Calculated properties

At the DFT-PBEsol level, ZrNb2Pt in Ama2, no. 40 (under 1.5 GPa pressure) shows a computed band gap of 0.00 eV.

At the DFT-r2SCAN level, CoPd5 in P-62m (spins up-up-down) shows a density of states within about 0.4 eV of the Fermi level of 1.166 states/eV per atom, a spin polarisation near the Fermi level of -20.76 %, a largest spin moment on one atom of 2.467 μB and an energy relative to the parallel start of 85.92 meV per Co atom.

At the PET-MAD-S 1.6 (machine-learned potential) level, Zn2In2GaGe in P1, no. 1 ((001) in-plane biaxial strain of -1.6%) (remark: doubtful) shows an energy relative to the unstrained cell of 2.759 meV/atom and a mean in-plane stress, positive in tension of -1.363 GPa.

According to DFT (LDA), Nb2Si2CGe3 in Cmm2 (remark: doubtful: it includes the strain energy of another functional's geometry) has a formation energy of 0.26 eV per atom.

At the DFT-HSE06 level, NaLiZnO2 in P3m1 (-1.2% uniaxial strain along [0001]) shows a volume of 10.8 Å³ per atom.

According to DFT-HSE06, C4H12Cl2CoN20 in P4nc, no. 104 (under 4 GPa pressure) has a hole mass (harmonic mean over directions) of 1.130 m_e and a largest spin moment on one atom of 0.898 μB.

At the HSE06+D3(BJ) level, Ga4Al4TeSe7 in P3m1, no. 156 ((0001) in-plane biaxial strain of -1.5%) shows a computed band gap of 1.12 eV.

According to DFT-PBEsol, WSe3O12 in C2 (-1% uniaxial strain along [001]) has an energy relative to the unstrained cell of 0.774 meV/atom and a uniaxial stress, positive in tension of -2.197 GPa.

At the PBEsol+D3(BJ) level, CaAg2Se2 in P-3m1 shows a computed band gap of 0.43 eV.

At the r2SCAN+rVV10 level, Sn2SiSSe5 in P3m1, no. 156 (in the Sn2GeSSe5 lattice) shows a computed band gap of 0.58 eV.

According to MACE-MPA-0 (machine-learned potential), LaBiAl2O6 in Imm2 has a highest zone-centre vibration of the computed cell of 721.6 cm⁻¹.

According to DFT-HSE06, orthorhombic FeSi2 ((100) in-plane biaxial strain of +1.5%) has a computed band gap of 1.60 eV. As measured, unstrained FeSi2 (beta (orthorhombic), Cmce) has a band gap of 0.81 eV (single crystal, 4 K, optical transmission).